First-principles data

In the lab, Sn (Fd-3m) shows a Debye temperature of 210 K (gray). In the lab, Sn (I41/amd) shows a Vickers hardness of 0.049 GPa (typical value), a longitudinal speed of sound of 3.32 km/s (298 K) and a transverse speed of sound of 1.67 km/s (298 K). When α-Sn [Fd-3m] is calculated with GFN1-xTB (tight binding), the empirical-model Hv is 2.697 GPa, the aggregate compressional wave velocity VP is 3.798 km/s, the transverse sound velocity vt of the polycrystalline aggregate is 1.766 km/s and the elastic Debye temperature θD is 182.0 K.

In experiments on GaSb (F-43m), the Knoop hardness is 4.41 GPa, the longitudinal speed of sound is 4.3 km/s, the transverse speed of sound is 2.52 km/s and the Debye temperature is 269 K (zincblende, calorimetric, low-temperature limit). When zinc-blende gallium(III) antimonide is calculated with r²SCAN, the empirical-model Hv is 5.136 GPa, the aggregate compressional wave velocity VP is 4.237 km/s, the transverse sound velocity vt of the polycrystalline aggregate is 2.484 km/s and the elastic Debye temperature θD is 267.4 K.

We ran GFN1-xTB (tight binding) on Ga4As3Sb [P-43m] and found that its empirical-model Hv is 3.804 GPa, its aggregate compressional wave velocity VP is 4.205 km/s, its transverse sound velocity vt of the polycrystalline aggregate is 2.218 km/s and its elastic Debye temperature θD is 251.3 K.